Cr3Tc2C4 (space group R3m) was studied in a learned potential, at 300 K with vibrations, on a structure that the potential relaxed and DFT didn't, where its volume at room temperature from a machine-learned potential including vibrational effects equals 9.39 Å³ per atom.
Within a learned potential, at 300 K with vibrations, on a structure that the potential relaxed and DFT didn't, hexagonal WSi2 (space group P6222, no. 180) is found to have a volume at room temperature from a machine-learned potential including vibrational effects of 13.45 Å³ per atom. In the lab, WSi2 (I4/mmm) shows a volume of 13.48 Å³/atom (diffraction).
La3Se4 (space group I-43d, no. 220) was studied in a learned potential, at 300 K with vibrations, on a structure that the potential relaxed and DFT didn't, where its volume at room temperature from a machine-learned potential including vibrational effects equals 26.40 Å³ per atom. Experiment gives it a volume of 26.45 Å³/atom (diffraction).
LuBO3 (space group C2/c, no. 15) was studied in a learned potential, at 300 K with vibrations, on a structure that the potential relaxed and DFT didn't, where its volume at room temperature from a machine-learned potential including vibrational effects equals 10.46 Å³ per atom. In the lab, LuBO3 (R-3c) shows a volume of 11.31 Å³/atom (diffraction).